Ca3PdCu (P21/m) by GAM -> mean density of states in a window of roughly ±0.2 eV centred on EF 0.556 states/eV per atom
tetragonal Hf2Nb2In (I4/mmm, no. 139), Zn_In, 1 out of 5 by GGA-PBEsol -> mean density of states in a window of roughly ±0.4 eV centred on EF 0.883 states/eV per atom
tetragonal CsK2RhO2 (I4/mmm, no. 139), K_Cs[0], supercell of 30 atoms by r²SCAN -> avg. 1NN radial relaxation around the defect (+ outward, − inward) -0.008 Å, largest host-atom relaxation distance 0.034 Å
rhombohedral Sr4MgIn3 (R-3m, no. 166) by PET-MAD-S 1.6 (machine-learned potential) -> bulk modulus K 28 GPa
orthorhombic hafnium monoboride (HfB) (Cmcm, no. 63), (001) slab, d_slab = 11.2 Å by r2SCAN+SOC (remark: doubtful: it includes the strain energy of another functional's geometry) -> surface formation energy 2.84 J m-2
tetragonal zinc gallium selenide (ZnGa2Se4) (P-42m, no. 111), As_Se, 1 out of 16 by GGA-PBEsol -> substitutional energy 1.67 eV
orthorhombic MgLa2Zn4In3 (C222, no. 21), Au_In (4-fold site), 1 out of 9 by PET-MAD-S 1.6 (machine-learned potential) -> substitutional energy -0.06 eV
MgB2F8 (C2/m) by DFT-LDA (remark: doubtful) -> directional harmonic mean hole mass ⟨1/mh*⟩⁻¹ 8.611 m_e
tetragonal Ti3IrO (I4/mcm, no. 140), Sb_Ir, 1 out of 8 by GGA-PBEsol -> substitutional energy 0.93 eV
Ta2Fe3Sn (P63/mmc), neutral Ta-on-Sn antisite, 36-atom cell by r²SCAN -> avg. 1NN radial relaxation around the defect (+ outward, − inward) -0.030 Å, largest host-atom relaxation distance 0.043 Å
(010) monoclinic HfTiNi2 surface (P21/m, no. 11), d_slab = 5.9 Å by GGA-PBEsol -> surface formation energy 2.34 J m-2
Ca2Rh2Zn (C2/c) by HSE -> theoretical band gap 0.00 eV
tetragonal MnCo5 (P4/mmm, no. 123) by MEAM (force field) -> mean atomic volume 11.2 Å3/atom
orthorhombic Hf2Nb2CN2 (Imm2, no. 44), V_Nb[0] (5-fold site), 35-atom simulation cell, with respect to the elemental phases by HSE (remark: doubtful: it includes the strain energy of another functional's geometry) -> energy of formation 4.15 eV
tetragonal Fe6Co (I4/mmm, no. 139) by PBEsol+DMFT -> largest local d moment surviving at long times in the paramagnet 2.174 μ_B, largest instantaneous d-electron local moment 2.546 μ_B
orthorhombic CsCuZnSe2 (Cmme, no. 67), S_Se, dopant: S, 12.5% by GW (G₀W₀@PBEsol) (remark: doubtful: the step to a band edge, which was taken from another method's bands, may not hold here) -> theoretical maximum gap around the Fermi energy 3.002 eV, theoretical E_gap (HOMO-LUMO) 3.002 eV
hexagonal Ba4Al5 (P63/mmc, no. 194), Cs_Ba (10-fold site), 1 out of 16 by r²SCAN (remark: doubtful) -> largest atomic spin magnetic moment 0.086 μ_B
monoclinic tin(II) iodide (SnI2) (C2/m, no. 12), 2D sheet, 2-layer-thick film by rVV10 -> ionization potential (IP) 5.99 eV; vs experiment: SnI2 (C2/m): ionisation energy 5.64 eV (film, UPS)
(100) tetragonal SrLa2S2F4 surface (I4/mmm, no. 139), d_slab = 6.0 Å by HISS -> theoretical lowest direct bandgap 2.680 eV
tetragonal Ta3Si2 (P4/mbm, no. 127), V_Ta[0] (6-fold site), supercell of 30 atoms by SCAN -> mean density of states in a window of roughly ±0.4 eV centred on EF 0.397 states/eV per atom
Hg2STe (I-42d), Br substituting for S, 1 in 8 by GGA-PBEsol -> substitutional energy -0.15 eV
monoclinic Sn2HfF8 (C2/m, no. 12), 2D sheet, 1L nanosheet by HISS -> electron affinity (EA) 1.30 eV
RhSb, (001) slab, approximately 10 Å thick by r²SCAN -> work function φ 4.74 eV
LaAl2C2 (P-3m1), neutral C interstitial, 30-atom cell by DFT-LDA -> mean density of states in a window of roughly ±0.4 eV centred on EF 0.212 states/eV per atom
orthorhombic PtCu (Pmc21, no. 26), Al_Pt (next to 9 Cu and 3 Pt), 1 out of 12 by PET-OMAD-S (machine-learned potential) -> substitutional energy -1.23 eV
TaRuCoZn (F-43m), (110) surface, 8.5 Å film by GGA-PBEsol -> theoretical band gap 0.00 eV
tetragonal Mg4In2N (I41/amd, no. 141), V_Mg[0] (11-fold site), 28-atom simulation cell, with respect to the elemental phases by GGA-PBEsol -> energy of formation 1.32 eV
monoclinic Ru2Rh2Co3 (Cm, no. 8) by r²SCAN -> net spin moment 0.95 μB per atom
trigonal chromium selenide bromide (CrSeBr) (P3m1, no. 156), 2D sheet, 2-layer-thick film by r2SCAN+rVV10 (remark: doubtful) -> ionization potential (IP) 5.26 eV
monoclinic silver metaborate (AgBO2) (C2/c, no. 15), (001) slab, d_slab = 11.4 Å by GGA-PBEsol -> electron affinity (EA) 4.47 eV
(11-20) rhombohedral Cs3K2AgSb2 surface (R-3m, no. 166), d_slab = 9.3 Å by optPBE-vdW -> electron affinity (EA) 2.78 eV
MgAg3 (P63/mmc) by AM05 (remark: doubtful: it includes the strain energy of another functional's geometry) -> E_form -0.16 eV/atom